DFT results

* monoclinic silver(II) oxide: r²SCAN average volume per atom 14 Å^3/atom; vs measured: volume 13.33 Å³/atom (diffraction)
* K2FeVO5 (P21): r²SCAN+U average volume per atom 18 Å^3/atom
* Hg<sub>2</sub>CsCl<sub>3</sub> (No. 123): HSE06 calculated bandgap energy 2.1 eV
* Li<sub>3</sub>BAs<sub>2</sub>Se<sub>8</sub> (No. 81): r²SCAN volumetric mass density 4.13 g/cm³, signed distance to the hull of all other phases (positive above) 77 meV/atom, cohesive energy 3.12 eV per atom